First-principles data

HSE06 run on zircon-type ScVO₄ (space group I4₁/amd, no. 141) finished: theoretical smallest direct gap = 4.104 eV; vs expt.: optical gap 3.49 eV (77 K, lowest band of the luminescence excitation spectrum)
r2SCAN50 run on Al₂CO (space group R3̄m, no. 166) finished: theoretical smallest direct gap = 4.548 eV
r²SCAN run on Ca₂ZnTe₃ (space group P3̄m1, no. 164) finished: theoretical smallest direct gap = 1.695 eV
GW (G₀W₀@r2SCAN) run on ordered In₀.₅Al₀.₅P (space group P3m1, no. 156), under uniaxial strain of -0.75% in the [0001] direction finished: theoretical smallest direct gap = 2.574 eV; vs expt.: In0.5Al0.5P (alloy, F-43m): smallest direct gap 2.69 eV (film, 5 K)
HSE06 run on In₄PAs₂Sb (space group P4̄2m, no. 111) finished: theoretical smallest direct gap = 0.288 eV
HSE06 run on MgZnSeS (space group I4₁md, no. 109) finished: theoretical smallest direct gap = 1.896 eV
HSE06 run on normal spinel MgAl₂O₄, under uniaxial strain of -1.2% in the [111] direction finished: theoretical smallest direct gap = 7.190 eV
HISS run on MgCd4Se5 (space group R3m), +1.2% biaxial strain in the (0001) plane finished: theoretical smallest direct gap = 2.129 eV, energy relative to the unstrained cell = 2.352 meV/atom, mean in-plane stress, positive in tension = 1.111 GPa